Computed values

Task: estimate the DFT (PBEsol) result for cubic WRu2Li (Fm-3m, cubic) (using the WRu2Zn cell parameters).
Answer: mean density of states in a window of roughly ±0.2 eV centred on EF 0.766 states/eV per atom, average Fermi velocity 3.964 10⁵ m/s, ħω_p (directional average) 4.949 eV and direction-averaged resistivity scaling figure of merit (ρ0λ) 8.543 10⁻¹⁶ Ω m²

Q: What does hybrid DFT (HSE06) give for trigonal NaAgPtH6 (P312, trigonal)?
A: The calculated lowest direct bandgap is 3.955 eV.

Task: estimate the hybrid DFT (HSE06) result for orthorhombic ordered Ga0.4Al0.6As0.6Sb0.4 (Imm2, orthorhombic) (under biaxial strain of +3% in the (001) plane).
Answer: lowest q = 0 optical phonon frequency ν_opt (minus sign if imaginary) 57.68 cm-1

Q: What does DFT-LDA give for InGa3As2Sb2 (Amm2)?
A: The heat of formation is -0.15 eV per atom.

Task: estimate the RPA@r²SCAN result for VPd2Au (P4/mmm).
Answer: heat of formation -0.23 eV per atom

Q: What does hybrid DFT (HSE06) give for rhombohedral CuGaC4PN3 (R3m, rhombohedral) (remark: doubtful: it includes the strain energy of another functional's geometry)?
A: The E_mix (ref. CuGaC4N4 and CuGaC4P4, both P-43m) is -31.97 meV per atom.

Task: estimate the PET-OMat-S (machine-learned potential) result for trigonal EuLaPd2Sb2 (P-3m1, trigonal).
Answer: heat of formation -1.05 eV per atom

Task: estimate the DFT (r2SCAN) result for tetragonal Y3CoZn2 (P4/mmm, tetragonal).
Answer: incompressibility 68 GPa

Q: What does DFT (r2SCAN) give for orthorhombic Ca2HgSSe2 (Cmc21, orthorhombic) (remark: without LO-TO splitting)?
A: The maximum zone-center phonon frequency (no LO-TO splitting) is 283 cm-1.

Q: What does DFT (PBEsol) give for anti-CdI2-type Ti2O (uniaxial ε_[1-100] = +2%, ε⊥ = 0)?
A: The lowest q = 0 optical phonon frequency ν_opt (minus sign if imaginary) is 147.2 cm-1.

Task: estimate the r²SCAN-L result for orthorhombic Y2ZnSi (Amm2, orthorhombic) (remark: doubtful: it includes the strain energy of another functional's geometry).
Answer: heat of formation -0.63 eV per atom

Task: estimate the r²SCAN+D3(BJ) result for tetragonal LiZn2InO4 (I-42m, tetragonal) (remark: without LO-TO splitting).
Answer: maximum zone-center phonon frequency (no LO-TO splitting) 593 cm-1

Q: What does hybrid DFT (HSE06) give for tetragonal ordered CuNiAs0.5P0.5 (P4mm, tetragonal)?
A: The calculated Eg is 0.00 eV.

Q: What does N12 give for tetragonal Ag2CdVTe4 (I-42m, tetragonal)?
A: The net magnetization is 0.12 μB/atom.

Task: estimate the DFT (PBEsol) result for tetragonal Ir3In2Al (P4/mmm, tetragonal) (under biaxial strain of +1.2% in the (001) plane).
Answer: mean density of states in a window of roughly ±0.2 eV centred on EF 0.322 states/eV per atom, energy difference ΔE with respect to the unstrained lattice 3.388 meV per atom and direction-averaged in-plane stress σip (positive for tension) 2.969 GPa

Q: What does r²SCAN+D3(BJ) give for CuAlGaS3Br (Cm) (+3% shear strain between [001] and [010])?
A: The mean high-frequency relative permittivity is 5.376 and the long-wavelength index of refraction (isotropic average) is 2.319.

Task: estimate the DFT (r2SCAN) result for tetragonal ScAgW2O8 (I-4m2, tetragonal) (P = 7.5 GPa).
Answer: lowest q = 0 optical phonon frequency ν_opt (minus sign if imaginary) -64.74 cm-1, mean high-frequency relative permittivity 4.377 and long-wavelength index of refraction (isotropic average) 2.092

Q: What does RS-DDH give for tetragonal NaGaO2 (I-42d, tetragonal)?
A: The calculated Eg is 5.96 eV.

Q: What does PET-OMat-S (machine-learned potential) give for monoclinic In2AlPTe3 (Cm, monoclinic)?
A: The incompressibility is 30 GPa.

Q: What does DFT (PBEsol) give for hexagonal ZnTe (P63mc, hexagonal) (under biaxial strain of +2.4% in the (10-10) plane)?
A: The volume is 28.8 Å³ per atom.
When unstrained ZnTe (P63mc) is measured, the volume is 27.59 Å³/atom (diffraction).

Q: What does BEEF-vdW give for cubic FeAu7 (Fm-3m, cubic) (remark: not the ground state)?
A: The lowest q = 0 optical phonon frequency ν_opt (minus sign if imaginary) is 34.33 cm-1.

Task: estimate the MS2 result for hexagonal ScHf3Nb2 (P-62m, hexagonal).
Answer: calculated Eg 0.00 eV

Task: estimate the DFT (r2SCAN) result for cubic RaTiO3 (Pm-3m, cubic).
Answer: volume 13.3 Å³ per atom

Task: estimate the hybrid DFT (HSE06) result for hexagonal ZnAu2Al (P63/mmc, hexagonal).
Answer: calculated Eg 0.00 eV

Q: What does SevenNet-l3i5 (machine-learned potential) give for rhombohedral V2NbMoC3 (R3m, rhombohedral)?
A: The incompressibility is 217 GPa.

Task: estimate the DFT (PBEsol) result for rhombohedral Bi2SbS (R-3m, rhombohedral).
Answer: incompressibility 63 GPa

Task: estimate the HISS result for triclinic ZnInGaSe2STe (P1, triclinic).
Answer: volume 26.7 Å³ per atom

Q: What does hybrid DFT (HSE06) give for orthorhombic ordered Sc0.4Ga0.4In0.2N (Immm, orthorhombic) (remark: doubtful: the cell and its end members may not have kept one structure)?
A: The E_mix (ref. Sc4InN5 and Ga4InN5, both Immm) is 38.11 meV per atom.

Q: What does HISS give for orthorhombic RbHPo (Amm2, orthorhombic)?
A: The calculated Eg is 0.00 eV.

Q: What does DFT (PBEsol) give for Ac4N2Se3 (C2/m)?
A: The volume is 27.4 Å³ per atom.

Task: estimate the HISS result for tetragonal ordered GaP0.25As0.5Sb0.25 (P-4m2, tetragonal).
Answer: calculated Eg 1.55 eV

Q: What does DFT (r2SCAN) give for Cu2As (Fm-3m) (on the lattice of Rh2As)?
A: The lowest q = 0 optical phonon frequency ν_opt (minus sign if imaginary) is 122.4 cm-1, the electron-phonon coupling strength λ is 0.461 and the electron mean free path at 300 K is 7.919 nm.